| formula | space group | functional | formation energy per atom [eV/atom] | experimental value |
|---|---|---|---|---|
| Ti3Re23Si3 | R3m | r2SCAN meta-GGA | -0.2 | - |
| Sc2Te | P4/nmm | r2SCAN meta-GGA | -0.9 | - |
| Rb2ZnSnO4 | Pca2_1 | r2SCAN meta-GGA | -1.7 | - |
| Sr2FeCrO5 | Pmc21 | r2SCAN+U | -2.6 | - |
| Tl3AsS3 | R3m | r2SCAN+rVV10 | -0.4 | - |
| beryllium tungstate (BeWO4) | F-43m | HSEsol | -2.4 | - |
| FeVSi2O6 | Pna2_1 | r2SCAN+U | -2.6 | - |
| LaMgZnTaO6 | P4_2/n | r2SCAN meta-GGA | -3.0 | - |
| γ-FeO(OH) | Cmc21 | r2SCAN+U | -1.5 | formation enthalpy = -549.6 kJ/mol, or -1.424 eV per atom (at 298 K, by acid-solution calorimetry) |
| PbS4 | P41212 | r2SCAN+rVV10 | -0.2 | - |
| LiZr30Ge8N10Te4 | P2/m | r2SCAN meta-GGA | -1.3 | - |
| tantala (Ta2O5) | C2 | r2SCAN+rVV10 | -2.7 | Ta2O5 (phase not stated): formation enthalpy = -489 kcal/mol (298 K) |